[PBEsol0] LaCuSbCl [R3m]: theoretical band gap = 2.89 eV
[HSE06@PBE] anti-Ruddlesden–Popper Ba4As2O [I4/mmm], +1.6% biaxial strain in the (100) plane: theoretical band gap = 1.26 eV
[HSE06] orthorhombic ordered Hf0.25Zr0.75O2 [Cmmm]: theoretical band gap = 5.35 eV
[PBE] rhombohedral ordered MgTe0.25Se0.75 [R3m], -2% biaxial strain parallel to (0001): theoretical band gap = 1.44 eV
[PBE] tetragonal Y2SiWO8 [I-4]: theoretical band gap = 2.94 eV
[HSEsol] trigonal Al2NP [P3m1]: theoretical band gap = 0.19 eV
[WC] rhombohedral ordered Cd0.2Zn0.8S [R3m]: theoretical band gap = 1.35 eV [measured: Cd0.2Zn0.8S (alloy, F-43m): band gap 3.25 eV (film, 190 nm, optical absorption)]
[PBEsol] L10 TiGa, +2.4% biaxial strain parallel to (001): theoretical band gap = 0.00 eV
[PBE] tetragonal Pd2Cu3 [P4/mmm]: theoretical band gap = 0.00 eV
[RPBE+SOC] rhombohedral BAlPBi [R3m], external pressure of 4 GPa: theoretical band gap = 0.00 eV
[mBJ] YIn2N3 [Immm]: theoretical band gap = 1.28 eV
[PBEsol] trigonal HfTa3Nb2N6 [P3m1]: theoretical band gap = 0.00 eV
[HSE06] tetragonal Pb2SnTiO6 [P4/mmm]: theoretical band gap = 3.01 eV
[WC] Hf4Ti4Si5 [Cmmm]: theoretical band gap = 0.00 eV
[PBEsol] 2H-SiC [P6_3mc], applied [0001]–[1-100] shear of +1.12%: theoretical band gap = 2.11 eV [measured: unstrained SiC (2H, P63mc): band gap 3.2 eV]
[GLLB-SC] monoclinic Y2AlBN4 [Cm], external pressure of 2.5 GPa: theoretical band gap = 3.60 eV
[LDA] rhombohedral MoSeTe [R3m], -2.4% biaxial strain parallel to (0001): theoretical band gap = 0.64 eV
[WC] Cd3Al5 [P2/m]: theoretical band gap = 0.00 eV
[r2SCAN] monoclinic Ge2Sb2Se5 [Cm] (remark: doubtful): theoretical band gap = 0.19 eV
[PBE0@PBE] A-type Y2O3 [P-3m1], +3% biaxial strain parallel to (11-20): theoretical band gap = 6.65 eV [measured: unstrained Y2O3 (Ia-3): band gap 5.6 eV (approximate)]
[LDA] MgZnO2 [Pmc21]: theoretical band gap = 2.20 eV [measured: Mg0.5Zn0.5O (alloy): band gap 4.5 eV (film)]
[HSE06] trigonal GeC5 [P3m1], +1.2% biaxial strain parallel to (0001) (remark: doubtful: the k-points may have missed a band edge, or a crossing of bands): theoretical band gap = 2.10 eV
[rev-vdW-DF2] rhombohedral InPbS [R-3m], external pressure of 2 GPa: theoretical band gap = 0.00 eV
[PBE+D3(BJ)] tetragonal SnMgO2 [P4mm], external pressure of 8 GPa: theoretical band gap = 0.48 eV
[PBE+D3] rhombohedral ordered CdS0.5Se0.5 [R3m], +1% biaxial strain parallel to (0001): theoretical band gap = 0.66 eV
[PBE] Ti2Te3S, sheet: theoretical band gap = 0.00 eV
[r2SCAN+rVV10] Sc2InAl3Mg3O12 [Cm], +1% biaxial strain in the (001) plane: theoretical band gap = 4.24 eV
[r2SCAN] CsLiO [Cmcm]: theoretical band gap = 1.95 eV
[PBE0] monoclinic NaCrP2S7 [C2], (001) in-plane biaxial strain of +2.4%, no out-of-plane cell relaxation: theoretical band gap = 3.49 eV
[LDA] orthorhombic ZnB2CSi [Pmn2_1], uniaxially strained by +2.4% along [100]: theoretical band gap = 0.00 eV
[PBEsol] W3TlO9 [P6mm], -1.2% biaxial strain in the (10-10) plane: theoretical band gap = 0.00 eV
[MS2] monoclinic Al4N3P [Pm]: theoretical band gap = 0.87 eV